First-principles data

At the DFT (PBEsol) level, Sn6C5 (C2/m, no. 12) shows a DOS within ~0.4 eV of EF of 0.292 states/eV per atom.
At the DFT (PBE) level, Ti3NbO8 (Pmm2, no. 25) (remark: doubtful) shows a DOS within ~0.4 eV of EF of 0.335 states/eV per atom.
According to DFT (PBE), monoclinic Fe3Se4 (C2/m) (no spin) has a DOS within ~0.4 eV of EF of 1.022 states/eV per atom and a ΔE relative to the FM-initialized calculation of 55.13 meV per Fe atom.
According to PBE+D3(BJ), ReMo3S7Se (P3m1, no. 156) ((0001)-plane biaxial strain: -2%) has a DOS within ~0.4 eV of EF of 0.254 states/eV per atom, a highest spin moment of any atom of 0.000 Bohr magnetons, a ΔE vs. the undeformed cell of 9.197 meV atom⁻¹ and a half-trace of the in-plane stress tensor (compression negative) of -4.198 GPa.
According to PW91, cubic SrVO3 (Pm-3m) (spins ferromagnetic) has a DOS within ~0.4 eV of EF of 0.346 states/eV per atom and a DOS spin polarization near EF of 22.16 %.
According to DFT (r2SCAN), MoTa (I41/amd, no. 141) has a DOS within ~0.4 eV of EF of 0.803 states/eV per atom and an energy relative to the Cmmm ordering of 9.025 meV atom⁻¹.
At the DFT (PBEsol) level, TiNb5N6 (P-6m2) shows a DOS within ~0.4 eV of EF of 0.279 states/eV per atom.
At the rVV10 level, CoWSi (Pnma, no. 62) (remark: doubtful: the average over energy may be far from the value at the Fermi level itself, and can even change the other way) shows a DOS within ~0.4 eV of EF of 0.723 states/eV per atom.
At the DFT (r2SCAN) level, AuCoSn2 (P3m1) (+1.5% biaxial strain in the (0001) plane, other dimensions held) shows a DOS within ~0.4 eV of EF of 0.652 states/eV per atom.
According to DFT (PBEsol), NiCoSn2 (P6/mmm) has a DOS within ~0.4 eV of EF of 0.678 states/eV per atom.
According to DFT (PBEsol), CsCl-type MnHg (+1% strain along [001], no Poisson relaxation) has a DOS within ~0.4 eV of EF of 0.588 states/eV per atom, a highest spin moment of any atom of 3.571 Bohr magnetons, a ΔE vs. the undeformed cell of 0.308 meV atom⁻¹ and a σ (uniaxial, tension positive) of 0.934 GPa. When unstrained MnHg (Pm-3m) is measured, the ordered moment is 3.9 μB (for Mn, neutron diffraction).
According to DFT (PBEsol), Ag5CuSn2 (P21/m) (+2.4% uniaxial strain along [001]) has a DOS within ~0.4 eV of EF of 0.257 states/eV per atom, a ΔE vs. the undeformed cell of 2.088 meV atom⁻¹ and a σ (uniaxial, tension positive) of 1.564 GPa.
At the LAK level, HfGe2TaO8 (C222) shows a DOS within ~0.4 eV of EF of 0.165 states/eV per atom.
At the DFT (r2SCAN) level, Sn6Mn6Mg (P6/mmm, no. 191) (AFM, alternating (0001) planes) shows a DOS within ~0.4 eV of EF of 0.709 states/eV per atom, a highest spin moment of any atom of 3.410 Bohr magnetons and a ΔE vs. FM start of 42.29 meV per Mn atom. Experiment gives Sn6Mn6Mg (P6/mmm) an ordered moment of 2.29 μB (single crystal, for Mn, 5 K, single-crystal neutron diffraction).
At the TPSS level, IrV2HfO8 (C2/m, no. 12) shows a DOS within ~0.4 eV of EF of 0.402 states/eV per atom, a DOS spin polarization near EF of 61.48 % and a highest spin moment of any atom of 0.620 Bohr magnetons.
According to DFT-LDA, Cr2CuS2Te2 (Cm, no. 8) has a DOS within ~0.4 eV of EF of 0.408 states/eV per atom, a DOS spin polarization near EF of 29.24 % and a highest spin moment of any atom of 2.532 Bohr magnetons.
At the GFN1-xTB (tight binding) level, W2Nb2Se7Te (Cm, no. 8) ((100)-plane biaxial strain: +3%) shows a DOS within ~0.4 eV of EF of 0.558 states/eV per atom, a ΔE vs. the undeformed cell of 11.24 meV atom⁻¹ and a half-trace of the in-plane stress tensor (compression negative) of 2.995 GPa.
According to PW91, V4InC3 (P63/mmc) (+3% biaxial strain in the (0001) plane) has a DOS within ~0.4 eV of EF of 0.623 states/eV per atom.
At the DFT (PBEsol) level, Ni4GeSi (Pmn21, no. 31) (uniaxial strain ∥ [010]: -1%) shows a DOS within ~0.4 eV of EF of 0.443 states/eV per atom, a ΔE vs. the undeformed cell of 0.429 meV atom⁻¹ and a σ (uniaxial, tension positive) of -1.516 GPa.
At the DFT (PBEsol) level, WNb4Ta3C4 (P3m1, no. 156) shows a DOS within ~0.4 eV of EF of 0.394 states/eV per atom.
According to r2SCAN+D3(BJ), Pt2S2SeTe (C2/m, no. 12) (uniaxial strain ∥ [010]: +0.5%) has a DOS within ~0.4 eV of EF of 0.182 states/eV per atom, a ΔE vs. the undeformed cell of 0.262 meV atom⁻¹ and a σ (uniaxial, tension positive) of 0.525 GPa.
According to DFT (PBE), HfZrSi4 (Pmma) has a DOS within ~0.4 eV of EF of 0.252 states/eV per atom.
According to DFT (PBEsol), Al4NiRu2Mn (Cmmm, no. 65) has a DOS within ~0.4 eV of EF of 0.525 states/eV per atom, a DOS spin polarization near EF of -41.12 % and a highest spin moment of any atom of 1.977 Bohr magnetons.
According to PBE+D3(BJ), In2Ag9Au (Cmmm, no. 65) has a DOS within ~0.4 eV of EF of 0.293 states/eV per atom.